How well do first-principles methods describe CsRe6S8Br3 (P21/c)?

### Volume
| source | value | notes |
|---|---|---|
| r2SCAN | 25.68 Å³/atom | calculated |
| expt. | 24.45 Å³/atom | 293 K, diffraction |